First-principles data

## RaBaSe2 (space group R-3m)
PET-MAD-S 1.6 (machine-learned potential) results
GH: 22.93 GPa
modulus of elasticity (Hill average): 56.47 GPa
second-order elastic constant C11: 63.20 GPa
second-order elastic constant C12: 17.52 GPa
second-order elastic constant C13: 24.23 GPa
second-order elastic constant C33: 57.24 GPa

## Cd₂MgS₂Te (space group P3m1, trigonal)
PBEsol+D3 results
GH: 13.66 GPa
modulus of elasticity (Hill average): 37.79 GPa
second-order elastic constant C11: 79.33 GPa
second-order elastic constant C12: 43.94 GPa
second-order elastic constant C13: 39.08 GPa

## Pb₃Zn₂S₅ (space group C2/m, monoclinic)
PET-OMAD-S (machine-learned potential) results
GH: 16.66 GPa
modulus of elasticity (Hill average): 42.31 GPa
polycrystalline Poisson's ratio ν (Hill average): 0.270
isotropic aggregate VP: 2.904 km/s
polycrystalline transverse sound velocity: 1.629 km/s
elastic-constant Debye temperature TD: 186.8 K

## In₂GaAlAs₄ (space group P4̄m2, tetragonal)
DFT-PBEsol results
GH: 32.58 GPa
modulus of elasticity (Hill average): 83.35 GPa
second-order elastic constant C11: 113.3 GPa
second-order elastic constant C12: 27.75 GPa
second-order elastic constant C13: 48.52 GPa

## LiBaBi (space group P4/nmm, tetragonal)
SevenNet-l3i5 (machine-learned potential) results
GH: 10.57 GPa
modulus of elasticity (Hill average): 28.14 GPa
second-order elastic constant C11: 44.21 GPa
second-order elastic constant C12: 27.40 GPa
second-order elastic constant C13: 22.41 GPa
second-order elastic constant C33: 28.79 GPa

## ScMoSnN (space group P6̄m2, hexagonal)
SevenNet-0 (machine-learned potential) results
GH: 48.70 GPa
modulus of elasticity (Hill average): 134.0 GPa
second-order elastic constant C11: 236.3 GPa
second-order elastic constant C12: 141.6 GPa
second-order elastic constant C13: 148.3 GPa
second-order elastic constant C33: 266.9 GPa

## Ba₂HFBr₂ (space group P4̄m2, tetragonal)
PET-MAD-S 1.6+D3(BJ) (machine-learned potential) results
GH: 19.89 GPa
modulus of elasticity (Hill average): 50.74 GPa
second-order elastic constant C11: 68.11 GPa
second-order elastic constant C12: 20.72 GPa
second-order elastic constant C13: 28.30 GPa
second-order elastic constant C33: 49.61 GPa

## NaSbOCl₄ (space group C2/m, monoclinic)
rVV10 results
GH: 14.31 GPa
modulus of elasticity (Hill average): 36.72 GPa
polycrystalline Poisson's ratio ν (Hill average): 0.283

## chalcopyrite CuInSe₂
DFT (r2SCAN) results
GH: 23.14 GPa
modulus of elasticity (Hill average): 61.69 GPa
second-order elastic constant C11: 79.24 GPa
second-order elastic constant C12: 52.08 GPa
second-order elastic constant C13: 52.70 GPa
second-order elastic constant C33: 80.88 GPa
observed: shear modulus = 21.81 GPa (polycrystal, 295 K, from pulse-echo speeds of sound), Young's modulus = 58.94 GPa (polycrystal, 295 K, from pulse-echo speeds of sound)

## Pt3Cu5 (space group R-3m)
EAM (force field) results
GH: 47.21 GPa
modulus of elasticity (Hill average): 129.7 GPa
second-order elastic constant C11: 260.9 GPa
second-order elastic constant C12: 143.7 GPa
second-order elastic constant C13: 114.9 GPa
second-order elastic constant C33: 266.0 GPa

## W4GaGe (space group P4/mmm)
MACE-MPA-0 (machine-learned potential) results
GH: 93.30 GPa
modulus of elasticity (Hill average): 250.1 GPa
second-order elastic constant C11: 368.8 GPa
second-order elastic constant C12: 211.9 GPa
second-order elastic constant C13: 206.1 GPa
second-order elastic constant C33: 361.3 GPa

## Ti₂NbC₂Si (space group P6̄m2, hexagonal)
PET-MAD-S 1.6 (machine-learned potential) results
GH: 114.6 GPa
modulus of elasticity (Hill average): 286.0 GPa
second-order elastic constant C11: 318.8 GPa
second-order elastic constant C12: 108.3 GPa
second-order elastic constant C13: 143.8 GPa
second-order elastic constant C33: 274.4 GPa